Formula, Space group, Case, Theory, Remark, Result, experiment
InBP2, #115, -, PET-OMAD-S (machine-learned potential), -, volume per atom 17.5 Å3/atom, -
ordered Mg0.5Cd0.5SnO2, #99, -, r²SCAN+rVV10, -, effective mass of electrons 0.40 m₀, -
Ta2W2S4Te3Se, -, sheet, r²SCAN, doubtful: it includes the strain energy of another functional's geometry, formation energy from the elements -0.63 eV atom⁻¹, -
CuInSn2P4, #82, -, PET-OMAD-S (machine-learned potential), -, C44 42.23 GPa, -
Cu2GePBi, #99, -, PET-MAD-S 1.6 (machine-learned potential), -, formation energy from the elements 0.18 eV atom⁻¹, -
CuAu-ordered Ga2AsSb, P-4m2, -, GGA-PBEsol, -, volume per atom 25.7 Å3/atom, -
MgSO4, #216, at 1.5 gigapascals, r²SCAN, -, volume per atom 19.2 Å3/atom, "MgSO4 (Pnma) at ambient pressure: volume = 11.39 Å³/atom (300 K, diffraction)"
InGaAl2O6, Cm, -, LAK, -, calculated minimum direct energy gap 4.056 eV, -
α-quartz SiO2, #154, -, PBE0@PBE, -, calculated Eg 8.29 eV, "band gap = 9.0 eV (quartz, approximate)"
BiNbO4, Cmmm, -, r²SCAN, -, calculated Eg 1.68 eV, BiNbO4 (phase not stated): band gap = 3.5 eV
Ga5NAs4, #160, -, PET-OMat-S (machine-learned potential), without LO-TO splitting, highest phonon wavenumber at q = 0 (without LO–TO splitting) 547 cm⁻¹, -
cinnabar-type HgSe, -, -, r²SCAN+rVV10, -, Voigt–Reuss–Hill shear modulus 14.10 GPa; E_VRH 35.72 GPa; relative energy vs. the sphalerite-type polymorph -25.51 meV/atom; ν (Hill average) 0.267, "HgSe (F-43m): shear modulus = 14.8 GPa (isotropic average of measured elastic constants), Poisson's ratio = 0.361 (isotropic average of measured elastic constants)"